DFT results

- monoclinic ordered NiGe<sub>0.5</sub>Si<sub>0.5</sub> (P2<sub>1</sub>/m, #11): DFT-PBEsol shortest interatomic distance 2.265 Å
- wurtzite copper iodide(10-10), 14.9 Å thin film: hybrid DFT (HSE06) ionization potential 5.66 eV [experimental value: CuI (F-43m): ionisation energy = 6 eV (photoemission threshold)]
- hexagonal IrMn<sub>3</sub>(10-10) (P6<sub>3</sub>/mmc, #194), 8.8 Å thin film: PET-OMat-S (machine-learned potential) surface formation energy 2.73 J/m2
- tetragonal Al<sub>3</sub>As<sub>2</sub>P (I-4m2, #119): DFT-PBE theoretical largest energy gap near the Fermi level 1.464 eV, theoretical ε(lowest unoccupied) − ε(highest occupied) 1.464 eV
- orthorhombic ordered WS<sub>0.5</sub>Se<sub>1.5</sub> (Pmc2<sub>1</sub>, #26), nanosheet, layer count 2: PET-OMat-S+D3(BJ) (machine-learned potential) cleavage energy E<sub>cl</sub> 0.58 J/m2
- L10 CuNi(110) (P4/mmm, #123), 7.0 Å thin film: DFT-PBEsol surface formation energy 2.23 J/m2
- tetragonal CdK<sub>2</sub>Se<sub>4</sub>Si (I-4, #82), substitutional bismuth impurity at the cadmium site, on 1 of 4 sublattice sites: RPBE net spin magnetisation per cell 1 μ_B, largest single-site spin moment (m<sub>max</sub>) 0.463 μ_B
- chalcopyrite magnesium silicon arsenide: DFT (r2SCAN) lattice parameter a 5.911 Å, cell length c 10.70 Å, ρ 3.593 g/cm3, average nearest-neighbour interatomic distance 2.424 Å, shortest interatomic distance 2.360 Å [experimental value: a = 5.908, c = 10.6 Å]
- orthorhombic NTaTi (Cmmm, #65): DFT-PBE DOS within ~0.2 eV of E<sub>F</sub> 0.554 states/eV per atom
- orthorhombic Al<sub>5</sub>CoNiPt<sub>2</sub>Ru (Amm2, #38): DFT-PBEsol theoretical energy gap 0.00 eV
- trigonal Cd<sub>3</sub>S<sub>2</sub>Te (P3m1, #156), substitutional arsenic impurity at the tellurium site, at a (0001) biaxial strain of -3% (ordered structure's axes), site fraction 1/4: DFT (LDA) lattice parameter a 4.100 Å, cell length c 10.62 Å, ⟨d⟩ from the doped site to its 4 NNs 2.542 Å, change in average atomic volume -0.738 %
- Li4NH (I41/a): DFT-PBEsol volume per atom 9.5 Å³ per atom [experimental value: volume = 9.79 Å³/atom (293 K, diffraction)]
- tetragonal HgGa<sub>2</sub>Te<sub>4</sub> (mercury gallium telluride) (I-42m, #121): PET-OMAD-S (machine-learned potential) volume per atom 30.9 Å³ per atom
- orthorhombic ordered TaAs<sub>0.5</sub>P<sub>0.5</sub>(010) (Imm2, #44), 5.1 Å thin film: DFT-PBE DOS within ~0.2 eV of E<sub>F</sub> 0.892 states/eV per atom
- hexagonal CuNb(11-20) (P6<sub>3</sub>/mmc, #194), 8.0 Å thin film: DFT-PBEsol DOS within ~0.2 eV of E<sub>F</sub> 0.753 states/eV per atom
- WGeSi (I4mm), Sb substituting for Ge, 11.1% Sb: DFT-PBEsol DOS within ~0.4 eV of E<sub>F</sub> 0.208 states/eV per atom